Computed values

Al4PAsBiSb [Pm] by r2SCAN meta-GGA => hole effective mass (harmonic mean over directions) 0.187 m_0
NiSn₂Bi [P2₁/m] by PET-OMat-S (machine-learned potential) (remark: doubtful; without LO-TO splitting) => ω_max(Γ) 136 cm-1
CuInBr₄ [C2/m] by PBE0 => calculated band gap 2.0 eV
BaPdSn₂ [C2/c] by DFT (PBEsol) => formation energy from the elements -0.7 eV atom⁻¹
beta-indium(II) selenide, applied [11̄00]–[112̄0] shear of +1.2% by evGW@r²SCAN => calculated band gap 1.6 eV; vs experimental value: unstrained InSe (P63/mmc): band gap 1.34 eV (single crystal, 17 K, optical absorption edge)
MoCo3B2 [P6/mmm] by PET-OMat-S (machine-learned potential) => average volume per atom 10 Å3/atom
ordered Mg₀.₂₅Hg₀.₇₅S [R3m] by DFT (PBEsol) => average volume per atom 25 Å3/atom
PdPtB [Fdd2] by r2SCAN meta-GGA => average volume per atom 13 Å3/atom